Calculated properties

At the r2SCAN level, tetragonal Hf3Ni2Cu [P4/mmm] shows an atomic volume of 16 Å³ per atom.

According to r²SCAN+rVV10, trigonal W3SSe5 [P3m1] has a lowest zone-center optical phonon frequency (negative if imaginary) of 14.42 cm-1.

At the PBEsol level, monoclinic ordered InP0.5Sb0.5 [C2/m] shows a formation energy from the elements of 0.0 eV atom⁻¹.

At the r2SCAN level, trigonal ordered Mg0.5Hg0.5Se0.75Te0.25 [P3m1] shows a density of 5.707 g/cm^3, an average nearest-neighbor distance of 2.636 angstrom, a lattice parameter a of 4.383 angstrom, a unit-cell parameter c of 14.24 angstrom and a mean distance d_avg of the 4 nearest atoms from the Mg site of 2.660 angstrom.

According to r2SCAN, tetragonal LaAgMo2O8 [I-4] (at 5 GPa) has a lowest zone-center optical phonon frequency (negative if imaginary) of 81.89 cm-1, a direction-averaged optical dielectric constant of 4.743, a static refractive index n(0) averaged over directions of 2.178 and a signed birefringence (n_ε − n_ω) of -0.042.

According to r2SCAN, trigonal ordered GaP0.5Sb0.5 [P3m1] (+1% uniaxial strain along [1-100], other dimensions held) has an average nearest-neighbor distance of 2.448 angstrom, a shortest P nearest-neighbour distance of 2.373 angstrom and a longest center-to-vertex distance in the P coordination polyhedron of 2.482 angstrom.

At the rVV10 level, Sb2S3 [Pmn21] shows an atomic volume of 30 Å³ per atom. When Sb2S3 (Pnma) is measured, the volume is 24.37 Å³/atom (diffraction).

At the PBEsol level, cubic Mo6RuAl [Pm-3] shows an atomic volume of 15 Å³ per atom.

At the rev-vdW-DF2 level, rhombohedral Ge2Sb2S2Te3 [R3m] shows an elastic constant C13 of 22.06 GPa, an elastic constant C33 of 38.14 GPa, an elastic constant C44 of 17.29 GPa and a Poisson's ratio (Voigt–Reuss–Hill average) of 0.292.

According to PBEsol, orthorhombic La2RhGe [Amm2] (remark: doubtful) has a ρ(300 K) of 214 μΩ cm.

At the SOGGA level, FePt2Hg [P4/mmm] (remark: without LO-TO splitting) shows a highest Γ-point phonon frequency of 266 cm-1.

At the r2SCAN level, CuMoO4-III [P-1] (-4.5% biaxial strain in the (010) plane, other dimensions held) (remark: not the ground state; without LO-TO splitting) shows a highest Γ-point phonon frequency of 917 cm-1.

According to LDA, rhombohedral YAl3 [R-3m] has a DOS within ~0.4 eV of E_F of 0.310 states/eV per atom.

According to HSE06, GdAuF6 [R-3] (remark: doubtful) has a harmonic mean of the directional hole effective masses of 1.344 m_e.

According to r2SCAN, orthorhombic MoS3 [Imma] (+1% biaxial strain in the (001) plane) has a longest center-to-vertex distance in the Mo coordination polyhedron of 2.408 angstrom and a relative change in the (001) interplanar spacing of -1.295 %.

According to LAK, CdZn5STe3Se2 [Cm] (remark: doubtful: it includes the strain energy of another functional's geometry) has a mixing enthalpy with respect to Cm CdZn5SSe5 and Cm CdZn5STe5 of 18.64 meV atom⁻¹.

At the r²SCAN+SOC level, orthorhombic RbLi2F3 [Immm] shows a formation energy from the elements of -3.1 eV atom⁻¹.

At the PET-OMat-S (machine-learned potential) level, cubic VIrSi [F-43m] shows a v_L (polycrystal) of 5.375 km/s, a transverse wave speed c_T in a polycrystalline solid of 2.775 km/s and a θ_D from elastic constants of 368.3 K.

According to PBEsol, LaCuOS [P4/nmm] has a lowest zone-center optical phonon frequency (negative if imaginary) of 69.62 cm-1, a lattice thermal conductivity at 300 K, averaged over x, y and z of 3.825 W m⁻¹ K⁻¹, a lattice thermal conductivity perpendicular to the c axis at 300 K of 4.891 W m⁻¹ K⁻¹, a κ_L along the c axis at 300 K of 1.692 W m⁻¹ K⁻¹ and a mean κ_lat of the monoisotopic crystal at T = 300 K of 3.836 W m⁻¹ K⁻¹.

According to PBEsol, tetragonal TiNbAu [P4/nmm] (at 8 GPa) (remark: without LO-TO splitting) has a highest Γ-point phonon frequency of 265 cm-1.

According to HSE06, cubic BaSrAuP [F-43m] has a computed energy gap of 1.0 eV.

According to PET-MAD-S 1.6 (machine-learned potential), orthorhombic ordered Cd0.8Zn0.2Te [Imm2] has an atomic volume of 34 Å³ per atom.

At the HSE06 level, trigonal Pb4CGe3 [P3m1] shows a lowest zone-center optical phonon frequency (negative if imaginary) of 14.75 cm-1.

At the WC level, L12 ZrPt3 [Pm-3m] shows a formation energy from the elements of -1.1 eV atom⁻¹. Experiment gives ZrPt3 (P63/mmc) a formation enthalpy of -552 kJ/mol (298 K).

According to PBEsol, tetragonal Ga3Al4As7 [I-4m2] (remark: doubtful) has a static dielectric constant ε_0 of 13.

According to GFN1-xTB (tight binding), monoclinic Mo3S3Se2Te [Cm] (remark: doubtful: it relaxed to a cell whose proportions differ from the given one's by over 8%) has a m_e* of 1.22 m_e.

At the PBEsol level, rhombohedral ordered Ga0.4Al0.6N [R3m] (-3.6% biaxial strain in the (0001) plane) (remark: without LO-TO splitting) shows a highest Γ-point phonon frequency of 868 cm-1.

According to r2SCAN, tetragonal Mg2WPt3 [P4/mmm] has a DOS within ~0.2 eV of E_F of 0.360 states/eV per atom, a direction-averaged ω_p of 5.654 eV, a Drude ħω_p (ab-plane component) of 6.153 eV, a c-axis Drude plasma frequency of 4.492 eV, an orientation-averaged ρλ product of 12.77 10⁻¹⁶ Ω m² and a basal-plane ρλ of 11.10 10⁻¹⁶ Ω m².

According to HISS, hexagonal YNiRh [P-6m2] (remark: without LO-TO splitting) has a highest Γ-point phonon frequency of 300 cm-1.

At the HSE06 level, rhombohedral TlFeB2O6 [R-3] (remark: not the ground state) shows a formation energy from the elements of -1.9 eV atom⁻¹.

At the r2SCAN level, CaAu2Si2 [I4/mmm] (remark: without LO-TO splitting) shows a highest Γ-point phonon frequency of 445 cm-1.

According to MACE-MPA-0+D3(BJ) (machine-learned potential), orthorhombic AlTaO4 [Cmmm] has an atomic volume of 10 Å³ per atom. In experiments on AlTaO4 (C2/m), the volume is 11.73 Å³/atom (diffraction).